Simulation summary

* RhW4 (#166): MACE-MPA-0 (machine-learned potential) (remark: without LO-TO splitting) highest zone-center phonon frequency 133 cm⁻¹
* La4RuIr (Cmmm): DFT (PBEsol) (remark: without LO-TO splitting) highest zone-center phonon frequency 169 cm⁻¹
* WZrS2Te2 (#156): rVV10 elastic constant C33 46.62 GPa, elastic constant C44 7.88 GPa, Poisson's ratio (Hill average) 0.387
* monoclinic WMgO4: r²SCAN+rVV10 calculated band gap 3.8 eV [lab value: optical gap 4.17 eV (at an unstated temperature, by ultraviolet–visible spectroscopy, on a sample made by solid-state reaction)]
* Mn2AlGe (I4mm): DFT (r2SCAN) (remark: doubtful: the cells may be in different spin or electronic states, so their differences needn't come from the stated change) volume 13 Å³ per atom
* CaMnSe2O8 (C2/m): DFT (PBEsol) (remark: without LO-TO splitting) highest zone-center phonon frequency 905 cm⁻¹
* AuZr2Y (#99): hybrid DFT (HSE06) formation energy -0.3 eV per atom
* Ga3Fe (#136): optB88-vdW calculated smallest direct gap 0.714 eV
* CsKS (R-3m): PBEsol+D3(BJ) hole mass (harmonic mean over directions) 2.761 m_e
* NbTaHfC2 (#5): HISS calculated band gap 0.0 eV
* wolframite-type MoNiO4, (001)-plane biaxial strain: -3%: r²SCAN+rVV10 (remark: not the ground state) calculated band gap 0.9 eV [lab value: unstrained MoNiO4 (P2/c): band gap 1.7 eV (polycrystal, 295 K, optical reflectance edge)]
* CoNb2Si2 (#71): HISS volume 14 Å³ per atom
* Ac2SH4 (#166): DFT (PBEsol) static dielectric constant 13
* Sn2Co2Ni (#187): PBEsol+SOC (remark: not the ground state) net magnetic moment 0.4 μB per atom
* AgAu2Cu2 (#15), (001)-plane biaxial strain: +0.75%: PET-OMat-S (machine-learned potential) volume 16 Å³ per atom
* CdAuI3 (#12): r²SCAN+D3(BJ) bulk modulus 21 GPa
* InGaPAs (Pmm2), on the lattice of InAlPAs: DFT (r2SCAN) calculated band gap 0.7 eV
* Ga2In2BN5 (#160): hybrid DFT (HSE06) calculated band gap 1.5 eV
* Na2KP (#225): DFT (LDA) hole mass (harmonic mean over directions) 0.317 m_e, shear modulus (Hill average) 17.99 GPa, Young's modulus (Hill average) 44.72 GPa, elastic constant C11 48.15 GPa, elastic constant C12 19.40 GPa
* CaC4O4 (#141): DFT (r2SCAN) lowest optical phonon at the zone centre (negative if imaginary) 59.37 cm⁻¹, mean electronic relative permittivity 2.797, long-wavelength refractive index (mean over directions) 1.672, birefringence (extraordinary less ordinary index) 0.355
* wakefieldite (VYO4), (001)-plane biaxial strain: -3%: hybrid DFT (HSE06) calculated band gap 4.5 eV [lab value: unstrained VYO4 (I41/amd): band gap 3.5 eV (host of activated phosphor)]
* MgC2 (P42/mnm): DFT (LDA) (remark: without LO-TO splitting) highest zone-center phonon frequency 1980 cm⁻¹
* GeSi2C3 (#8), (001)-plane biaxial strain: -1%: PET-OMat-S (machine-learned potential) energy relative to the unstrained cell 2.861 meV/atom, mean in-plane stress, positive in tension -4.194 GPa
* AlInY2S6 (#146): TM hole mass (harmonic mean over directions) 0.533 m_e
* Mo2WTaN4 (#164): DFT (PBEsol) (remark: without LO-TO splitting) highest zone-center phonon frequency 582 cm⁻¹
* Zn2AgMg (#123), in the MgPdZn2 lattice: HISS density of states within about 0.2 eV of the Fermi level 0.239 states/eV per atom, mean Fermi velocity 13.23 10⁵ m/s
* AgGaSe2 (Pmn21): GAM volume 28 Å³ per atom [lab value: AgGaSe2 (I-42d): volume 24.26 Å³/atom (diffraction)]
* PdBaSiGe2 (#42): TPSS density of states within about 0.4 eV of the Fermi level 0.360 states/eV per atom
* Sr2CaSb2 (#164): DFT (PBEsol) (remark: doubtful) mean electronic relative permittivity 10.24, long-wavelength refractive index (mean over directions) 3.199
* In2Al2As3Bi (Pmm2): PET-OMat-S (machine-learned potential) volume 29 Å³ per atom
* ZnSrO2 (#62), at p = 12 GPa: r²SCAN+D3(BJ) volume 12 Å³ per atom [lab value: ZnSrO2 (Pnma) at ambient pressure: volume 13.90 Å³/atom (diffraction)]
* HfZrIn (P4/nmm), -3.6% biaxial strain in the (110) plane: DFT (r2SCAN) lattice constant a 4.184 Å, lattice constant c 7.545 Å, density 9.685 g/cm³, mean distance to the nearest neighbour 2.881 Å, shortest distance from Hf to its first shell of neighbours 2.870 Å, longest distance from Hf to its first shell of neighbours 3.273 Å